Computed values

LDA predicts that GaIn₄N₅ (space group Imm2) has a V/N of 14 Å3/atom. r2SCAN predicts that Al₂In₃P₂Sb₃ (space group R3m) (ε_[1-100] = +1.5%, uniaxial) has a V/N of 29 Å3/atom. In the lab, unstrained Si (Fd-3m) shows a volume of 20.02 Å³/atom (300 K, diffraction). spline MEAM (force field) gives open-framework Si (Si24) (space group Cmcm) (-0.8% uniaxial strain along [010]) a V/N of 21 Å3/atom. r2SCAN gives PdRb₂F₂I₂ (space group Pmm2) a V/N of 31 Å3/atom.